Computed values

We ran TASK on Ga2TeSe in R3m (+3% biaxial strain in the (0001) plane, other dimensions held) and found that its calculated minimum direct band gap is 1.288 eV. As measured, GaTe0.5Se0.5 (alloy, monoclinic, C2/m) has a band gap of 1.8 eV (nanostructure, photoluminescence).
We ran r2SCANh+SOC on Pb3Ge2S3Se2 in R3m, rhombohedral (remark: doubtful: the cells may differ in a second way, such as a distortion that only some of them made, so their differences needn't come from the stated change) and found that its calculated minimum direct band gap is 0.845 eV.
We ran HISS on Pb2HgSn2S5 in R-3m, rhombohedral and found that its calculated minimum direct band gap is 0.764 eV and its harmonic average of the effective mass of holes over crystal directions is 0.293 m0.
We ran HSE on Ba2LaNbO6 in R-3, rhombohedral (-0.8% biaxial strain in the (0001) plane) and found that its calculated minimum direct band gap is 4.732 eV.
When YSc2InN4 in I4/mmm is calculated with HSE, the calculated minimum direct band gap is 1.775 eV.
When CdSnN2 in R-3m, rhombohedral is calculated with N12-SX, the calculated minimum direct band gap is 1.101 eV.
We ran HSE on Na2BaSnBr6 in R3, rhombohedral and found that its calculated minimum direct band gap is 4.298 eV.
We ran DSH on CdZn4S2Se3 in R3m, rhombohedral and found that its calculated minimum direct band gap is 2.855 eV.
When CdZn3Se2Te2 in R3m, rhombohedral is calculated with HSE, the calculated minimum direct band gap is 0.896 eV.
We ran DD-RSH-CAM on Cu3NbSe3Te in R3m, rhombohedral and found that its calculated minimum direct band gap is 2.830 eV.
When AsNO in I212121 (on the lattice of PNO) is calculated with vdW-DF2, the calculated minimum direct band gap is 2.498 eV.
When KBaSeBr in P4/mmm, tetragonal (on the lattice of KBaSeCl) is calculated with HSE, the calculated minimum direct band gap is 3.186 eV.
When FrCsAg2Te2 in P-3m1, trigonal is calculated with HSE, the calculated minimum direct band gap is 1.253 eV and the harmonic average of the effective mass of holes over crystal directions is 0.220 m0.
We ran LDA on MgCdHg2Te4 in I-42m and found that its calculated minimum direct band gap is 0.284 eV.
When CuNbO3 in C2/m, monoclinic (+1.6% biaxial strain in the (001) plane) is calculated with DD-r2SCANH, the calculated minimum direct band gap is 2.447 eV. As measured, unstrained CuNbO3 (C2/m) has a smallest direct gap of 2.09 eV (powder, diffuse reflectance).
We ran DD-RSH-CAM on CsKH2I4 in I422, tetragonal (at 1.5 GPa) and found that its calculated minimum direct band gap is 5.931 eV.
We ran HSE on YIn3GaN5 in R3m, rhombohedral (on the lattice of ScIn3GaN5) and found that its calculated minimum direct band gap is 1.431 eV.
We ran HSE on Mg5OSe4 in Immm and found that its calculated minimum direct band gap is 2.318 eV.
When Al5C3N in P63mc, hexagonal (+2% biaxial strain in the (0001) plane) is calculated with HSE, the calculated minimum direct band gap is 2.513 eV.
When Cd2Mg2STe3 in Pmm2 is calculated with r2SCANh, the calculated minimum direct band gap is 2.264 eV.
When Rb2AuCl in Cmcm (-2.4% uniaxial strain along [010]) is calculated with HSE, the calculated minimum direct band gap is 0.792 eV, the strain-induced change in total energy is 1.584 meV atom⁻¹ and the stress along the uniaxial loading direction (positive for tension) is -0.579 GPa.
We ran HSE12s on Sr2STe in R3m (on the lattice of Ba2STe) and found that its calculated minimum direct band gap is 2.409 eV.
When Pb2CdS3 in Immm, orthorhombic (+3% biaxial strain in the (001) plane) is calculated with HSE, the calculated minimum direct band gap is 1.711 eV, the strain-induced change in total energy is 14.50 meV atom⁻¹ and the mean biaxial stress (tension positive) is 3.062 GPa.
We ran HSE on CaPdTe in F-43m, cubic and found that its calculated minimum direct band gap is 0.783 eV.
We ran HSE on Sn3N4 in R-3m and found that its calculated minimum direct band gap is 0.988 eV. Experiment gives Sn3N4 (γ, spinel, Fd-3m) a band gap of 1.55 eV.
We ran DSH on Li5PS in P4/mmm, tetragonal (+0.8% uniaxial strain along [001]) and found that its calculated minimum direct band gap is 3.418 eV.
We ran evGW0@r2SCAN on BaAu2SiTe3Se in P1, triclinic (+0.8% uniaxial strain along [100]) and found that its calculated minimum direct band gap is 1.695 eV.
When RbCsI2O6 in Pm, monoclinic is calculated with vdW-DF3-opt2, the calculated minimum direct band gap is 2.453 eV.
When Ga2O3 in Pnnm, orthorhombic is calculated with HSE, the calculated minimum direct band gap is 3.422 eV. Experimentally, Ga2O3 (β, C2/m) has a smallest direct gap of 4.9 eV (ARPES).
When Rb2NaInI4 in P2/m (-0.75% biaxial strain in the (100) plane) is calculated with HSE, the calculated minimum direct band gap is 3.589 eV.
When monoclinic Cu2SiS3 (+1.2% uniaxial strain along [001]) is calculated with PBE0, the calculated minimum direct band gap is 3.130 eV, the strain-induced change in total energy is 0.831 meV atom⁻¹ and the stress along the uniaxial loading direction (positive for tension) is 1.259 GPa. Experimentally, unstrained Cu2SiS3 (Cc) has a band gap of 2.56 eV (powder).
When NaLuO2 in P63/mmc (-2% uniaxial strain along [1-100]) is calculated with GGA-PBEsol, the calculated minimum direct band gap is 3.429 eV.